{"formula": "Ni2Si (dinickel silicide)", "sg": "Pmmn, no. 59", "xc": "r2SCAN", "V/N [Å³ per atom]": 10.8, "experiment": "Ni2Si (P63/mmc): volume = 10.51 Å³/atom (diffraction)"}
{"formula": "Ta2Co", "sg": "I4/mcm, no. 140", "case": "(110) biaxial strain, ε = +2%", "xc": "PET-OMAD-S (machine-learned potential)", "V/N [Å³ per atom]": 15.3, "experiment": "unstrained Ta2Co (I4/mcm): volume = 15.49 Å³/atom (diffraction)"}
{"formula": "Ba2SH2", "sg": "P-3m1, no. 164", "case": "4.5 GPa", "xc": "r2SCAN", "static dielectric constant": 9.1}
{"formula": "IrPdCuGa", "sg": "F-43m, no. 216", "case": "2.5 GPa", "xc": "r2SCAN", "softest optical mode frequency at q = 0 (negative if unstable) [1/cm]": 152.3}
{"formula": "Cd2AgZn", "sg": "Pm, no. 6", "xc": "PET-OMAD-S (machine-learned potential)", "incompressibility [GPa]": 79}
{"formula": "TaSi2 (tantalum disilicide)", "sg": "Cmcm, no. 63", "xc": "vdW-DF-cx", "formation enthalpy [eV per atom]": -0.31, "experiment": "TaSi2 (P6222): formation enthalpy = -119 kJ/mol (298 K)"}
{"formula": "Zn2SiO4", "sg": "Fd-3m", "xc": "rigid-ion Morse (force field)", "V/N [Å³ per atom]": 9.4, "experiment": "Zn2SiO4 (R-3): volume = 12.52 Å³/atom (diffraction)"}
{"formula": "GaP (gallium(III) phosphide)", "sg": "Cmc21, no. 36", "xc": "GFN1-xTB (tight binding)", "V/N [Å³ per atom]": 22.5, "experiment": "GaP (F-43m): volume = 20.24 Å³/atom (diffraction)"}
{"formula": "NiGe", "sg": "Pmmn", "xc": "PBEsol", "softest optical mode frequency at q = 0 (negative if unstable) [1/cm]": 123.3}
{"formula": "ZrPdTe4", "sg": "P-3m1, no. 164", "xc": "r2SCAN", "formation enthalpy [eV per atom]": -0.68}
{"formula": "Be4IrGa", "sg": "F-43m, no. 216", "xc": "PBEsol", "remark": "doubtful: the gap is so narrow that the bands may be inverted", "harmonic mean of the directional hole effective masses [m_e]": 0.225}
{"formula": "Cs2ScLuS4", "sg": "P-3m1, no. 164", "xc": "PBEsol", "formation enthalpy [eV per atom]": -1.82}